Ce2Mn3Cu9As7 (P-6): theory against experiment

Volume: calculated: r²SCAN 16.15 Å³/atom | expt.: 16.21 Å³/atom (173 K, diffraction)